With PBE, we obtain for BaTiF6 [R-3] an atomic volume of 22 Å3/atom.
With GLLB-SC, we obtain for HfTiO4 [Pmmm] (+6.75% shear strain between [100] and [010]) a calculated lowest direct bandgap of 3.745 eV.
Calculations on Al3As2Sb [P3m1] (-1.5% uniaxial strain along [0001]) with r2SCAN+D3(BJ) yield an E(ε) − E(0) of 2.211 meV atom⁻¹ and an axial stress under uniaxial loading (tensile positive) of -1.908 GPa.
With PBE+D3(BJ), we obtain for monoclinic ordered Mg0.25Cd0.25Zn0.5Te [No. 8] a calculated lowest direct bandgap of 1.446 eV.
With r²SCAN, we obtain for trigonal In3Al3N5P [No. 156] (+1.5% biaxial strain in (0001), no Poisson relaxation) a ⟨dNN⟩ of 2.018 Å, a distance from nitrogen to the closest atom in its first coordination shell of 1.867 Å and a largest N–ligand distance in the first coordination shell of 2.208 Å.
With PBE, we obtain for L12 PtNi3 a bulk modulus of 204 GPa.
With HSE06@PBE, we obtain for monoclinic Na3AgH4O4 [No. 8] a calculated lowest direct bandgap of 3.012 eV.
With LDA, we obtain for trigonal ordered WSe0.5Te1.5 [No. 164] (remark: doubtful: it includes the strain energy of another functional's geometry) an energy relative to the P3m1 ordering with 7% unlike pairs of 1.007 meV atom⁻¹.
With PBEsol, we obtain for orthorhombic Ba2In2O5 [No. 46] a ΔEf of -2.2 eV/atom.
With PBE, we obtain for W2TiVO8 [Pmmm] (remark: doubtful) an atomic volume of 11 Å3/atom.
Experimentally, Ca (Fm-3m) at ambient pressure has a volume of 43.63 Å³/atom (299 K, diffraction). Calculations on fcc Ca [Fm-3m] (at 4 GPa) with vdW-DF-cx yield an atomic volume of 34 Å3/atom.
With LAK, we obtain for rock-salt PbSe [No. 225] (ε_biax = +1% in the (111) plane) an E(ε) − E(0) of 1.354 meV atom⁻¹ and a ⟨σ∥⟩ (tension positive) of 0.727 GPa.
With rev-vdW-DF2, we obtain for trigonal WZrSeTe3 [No. 156] an atomic volume of 27 Å3/atom.
With HSE06@PBE, we obtain for monoclinic ordered Sn0.5Si2.5N4 [No. 6] a calculated Eg of 4.5 eV.
Calculations on hexagonal BaLi9Co2 [No. 191] with MACE-MPA-0 (machine-learned potential) yield a bulk modulus of 18 GPa.
Calculations on tetragonal PtH4 [No. 109] (ε_biax = +2% in the (001) plane) with PBEsol yield a lattice constant a of 5.375 Å, a lattice parameter c of 5.411 Å, a density ρ of 8.460 g/cm³, a ⟨dNN⟩ of 1.616 Å, a distance from platinum to the closest atom in its first coordination shell of 1.563 Å and a largest Pt–ligand distance in the first coordination shell of 1.836 Å.
With AM05, we obtain for cubic ordered Ga0.5Al0.5As [No. 216] (remark: doubtful: it includes the strain energy of another functional's geometry) an energy per atom referenced to the R3m atomic arrangement of 0.006 meV atom⁻¹.
Calculations on trigonal WSSe [No. 164] with optB88-vdW yield a ΔEf of -0.8 eV/atom.
With r²SCAN, we obtain for MoSi2-type Hf2Cu [I4/mmm] (remark: without LO-TO splitting) an ω_max(Γ) of 163 cm⁻¹.
Calculations on LiAsO3 [R3m] with GW (G0W0 from PBEsol) yield a calculated Eg of 2.9 eV.
With PET-OMAD-S (machine-learned potential), we obtain for trigonal HfZr2C2N [No. 156] (remark: without LO-TO splitting) an ω_max(Γ) of 643 cm⁻¹.
With SevenNet-0 (machine-learned potential), we obtain for SrPbTe2 [R-3m] an atomic volume of 37 Å3/atom.
Experiment gives unstrained NiCu2Zn (P4/mmm) a volume of 12.01 Å³/atom (diffraction). Calculations on tetragonal NiCu2Zn [No. 123] (ε_biax = +1% in the (001) plane) with PBEsol yield an atomic volume of 12 Å3/atom.
With HSE06, we obtain for trigonal Zn3Se2Te [No. 164] (lattice parameters set to Sn3Se2Te values) a calculated Eg of 0.0 eV.
Calculations on BaCaTi2O6 [Fm-3m] (-0.75% biaxial strain in the (111) plane) with r²SCAN (remark: doubtful: the result may have an error that comes from the set-up or the analysis) yield a reciprocal of the direction-averaged inverse hole effective mass of 1.189 m_e.
With optB88-vdW, we obtain for rhombohedral ReSTe [No. 160] a ΔEf of -0.1 eV/atom.
With PBEsol, we obtain for tetragonal Cs2PbSnI6 [No. 83] (ε_biax = -3.6% in the (001) plane) a strain component in the direction normal to (001) of 1.759 %.
Calculations on BiSbO4 [P-4m2] (at 15 GPa) with r²SCAN yield a mean density of states in a window of roughly ±0.2 eV centred on EF of 0.049 states/eV per atom.
Calculations on cubic ordered Ge0.5Si0.5O2 [No. 216] with HSE06@PBE yield a calculated lowest direct bandgap of 6.233 eV.
Calculations on orthorhombic ordered Mg0.5Cd0.5SnSe2 [No. 65] with PBE yield an atomic volume of 25 Å3/atom.
With PBEsol+SOC, we obtain for tetragonal W7Nb [No. 115] a mean density of states in a window of roughly ±0.2 eV centred on EF of 0.392 states/eV per atom.
Experimentally, unstrained NdZnSbO (P4/nmm) has a = 4.158, c = 9.45 Å (powder, 293 K, X-ray diffraction). With LDA, we obtain for NdZnSbO [P4/nmm] (+1.5% biaxial strain in the (001) plane) a lattice constant a of 4.112 Å, a lattice parameter c of 9.166 Å, a density ρ of 7.443 g/cm³, a ⟨dNN⟩ of 2.495 Å, a distance from oxygen to the closest atom in its first coordination shell of 2.309 Å and a largest O–ligand distance in the first coordination shell of 2.309 Å.